Formula  Symmetry  Case  lab value  Method  Remark  Result
rhombohedral MgRuO3  R-3  -  -  rev-vdW-DF2  doubtful: the average over energy may be far from the value at the Fermi level itself, and can even change the other way  density of states within about 0.2 eV of the Fermi energy 0.727 states/eV per atom
rhombohedral ordered EuGa0.5Al1.5  R-3m  (0001) in-plane biaxial strain of -2.25%, no out-of-plane cell relaxation  -  PBE  doubtful  density of states within about 0.2 eV of the Fermi energy 1.088 states/eV per atom; spin polarization near the Fermi level 63.40 %
triclinic HfMoPt8  P-1  uniaxial strain ε = -2.4% along [001]  -  vdW-DF  -  density of states within about 0.2 eV of the Fermi energy 1.058 states/eV per atom; total energy per atom referenced to zero strain 6.913 meV/atom; longitudinal stress in uniaxial tension (+) or compression (−) -5.662 GPa
rhombohedral CoBi2GeO6  R3  -  -  LDA+U  -  density of states within about 0.2 eV of the Fermi energy 0.486 states/eV per atom; spin polarization near the Fermi level -100 %; maximum local spin moment 2.590 Bohr magnetons
hexagonal LaFeNi4  P-6m2  biaxial ε∥ = +0.75%, (0001) plane  unstrained LaFeNi4 (alloy, P6/mmm): ordered moment = 2.11 μB (for Fe, 20 K, neutron powder diffraction)  PBEsol  -  density of states within about 0.2 eV of the Fermi energy 1.008 states/eV per atom; spin polarization near the Fermi level -54.89 %; maximum local spin moment 2.537 Bohr magnetons; total energy per atom referenced to zero strain 0.835 meV/atom; mean in-plane normal stress in the tension-positive convention 1.638 GPa
trigonal HfGe  P-3m1  -  -  PBE  -  density of states within about 0.2 eV of the Fermi energy 0.585 states/eV per atom; average electron speed at the Fermi level 4.302 10⁵ m/s
monoclinic NiPdSi2  P2_1  biaxial ε∥ = +3%, (100) plane  -  r2SCAN  -  density of states within about 0.2 eV of the Fermi energy 0.225 states/eV per atom; total energy per atom referenced to zero strain 7.658 meV/atom; mean in-plane normal stress in the tension-positive convention 1.891 GPa
trigonal MoSnHfSe6  P3m1  -  -  LAK  -  density of states within about 0.2 eV of the Fermi energy 0.208 states/eV per atom
Hg2AsCl  P3m1  -  -  PBEsol  -  density of states within about 0.2 eV of the Fermi energy 0.172 states/eV per atom
β1-NiZn  -  -  -  PBEsol  -  density of states within about 0.2 eV of the Fermi energy 0.297 states/eV per atom
TiHf  Pmm2  on the lattice of TiNb  -  PBE  -  density of states within about 0.2 eV of the Fermi energy 1.098 states/eV per atom
orthorhombic TiSi  Cmmm  -  -  PBE  -  density of states within about 0.2 eV of the Fermi energy 0.596 states/eV per atom
SnBiSbS4  R3m  -  -  r2SCAN+rVV10  -  density of states within about 0.2 eV of the Fermi energy 0.447 states/eV per atom
ZrVC2  C2/m  -0.8% uniaxial strain along [100]  -  PBE  -  density of states within about 0.2 eV of the Fermi energy 0.457 states/eV per atom; total energy per atom referenced to zero strain 0.762 meV/atom; longitudinal stress in uniaxial tension (+) or compression (−) -2.551 GPa
hexagonal WN  P6_3mc  biaxial ε∥ = -1.2%, (0001) plane  -  SCAN  -  density of states within about 0.2 eV of the Fermi energy 0.610 states/eV per atom; average electron speed at the Fermi level 4.370 10⁵ m/s; total energy per atom referenced to zero strain 5.955 meV/atom; mean in-plane normal stress in the tension-positive convention -6.164 GPa
rhombohedral V2O3  -  -  ordered moment = 1.2 μB (for V)  LAK  not the ground state  density of states within about 0.2 eV of the Fermi energy 0.498 states/eV per atom; maximum local spin moment 1.586 Bohr magnetons
hexagonal ReSSe  P6_3mc  -  -  PBE+D3(BJ)  -  density of states within about 0.2 eV of the Fermi energy 0.728 states/eV per atom
trigonal Nb2CN  P3m1  uniaxial strain ε = +1.2% along [1-100]  -  optB88-vdW  -  density of states within about 0.2 eV of the Fermi energy 0.695 states/eV per atom; average electron speed at the Fermi level 3.700 10⁵ m/s
trigonal HfSnPtSe6  P3m1  at the lattice parameters of HfTiPtSe6  -  AM05  -  density of states within about 0.2 eV of the Fermi energy 0.148 states/eV per atom
orthorhombic Ta2W  Fmmm  uniaxial strain ε = +0.75% along [100]  -  PBEsol  -  density of states within about 0.2 eV of the Fermi energy 0.912 states/eV per atom; average electron speed at the Fermi level 5.680 10⁵ m/s; total energy per atom referenced to zero strain 0.657 meV/atom; longitudinal stress in uniaxial tension (+) or compression (−) 1.671 GPa
rhombohedral PbSnCTe  R3m  uniaxial strain ε = +3% along [11-20]  -  rev-vdW-DF2  -  density of states within about 0.2 eV of the Fermi energy 0.311 states/eV per atom; average electron speed at the Fermi level 8.976 10⁵ m/s; longitudinal stress in uniaxial tension (+) or compression (−) 1.337 GPa
rhombohedral CuNiSeTe  R3m  at 12 GPa  -  AM05  -  density of states within about 0.2 eV of the Fermi energy 0.571 states/eV per atom; average electron speed at the Fermi level 5.931 10⁵ m/s
monoclinic Pt3NiGe2Si2  Pm  shear strain of +4.5% between the [010] and [100] directions  -  WC  -  density of states within about 0.2 eV of the Fermi energy 0.285 states/eV per atom
tetragonal CuAl2  I4/mmm  at the lattice parameters of RuAl2  -  PBEsol  -  density of states within about 0.2 eV of the Fermi energy 0.409 states/eV per atom; average electron speed at the Fermi level 10.04 10⁵ m/s; C11 83.02 GPa; C12 145.3 GPa; C13 139.1 GPa; C33 121.6 GPa
hexagonal MoReTe4  P-6m2  -  -  LDA  -  density of states within about 0.2 eV of the Fermi energy 0.605 states/eV per atom
rhombohedral ZrTa3AlC5  R3m  uniaxial strain ε = -2.25% along [0001]  -  LDA  -  density of states within about 0.2 eV of the Fermi energy 0.229 states/eV per atom; total energy per atom referenced to zero strain 8.116 meV/atom; longitudinal stress in uniaxial tension (+) or compression (−) -10.54 GPa
alpha′-Ag3In  -  -  -  revPBE  doubtful  density of states within about 0.2 eV of the Fermi energy 0.323 states/eV per atom
tetragonal CuBr2  P4/mmm  -  -  PBE+D3(BJ)  doubtful  density of states within about 0.2 eV of the Fermi energy 0.607 states/eV per atom
mitrofanovite Pt3Te4  R-3m  -0.8% biaxial strain in the (0001) plane  -  LDA  -  density of states within about 0.2 eV of the Fermi energy 0.326 states/eV per atom; total energy per atom referenced to zero strain 1.529 meV/atom; mean in-plane normal stress in the tension-positive convention -1.318 GPa
orthorhombic Rb2Zn3GeAs4  C222  -  -  PBEsol  doubtful  density of states within about 0.2 eV of the Fermi energy 0.121 states/eV per atom
hexagonal Ta2CP  P6_3/mmc  -  -  r2SCAN  -  density of states within about 0.2 eV of the Fermi energy 0.285 states/eV per atom
cubic perovskite SrNbO3  Pm-3m  biaxial ε∥ = +1%, (001) plane  -  r2SCAN  -  density of states within about 0.2 eV of the Fermi energy 0.248 states/eV per atom; total energy per atom referenced to zero strain 2.810 meV/atom; mean in-plane normal stress in the tension-positive convention 3.689 GPa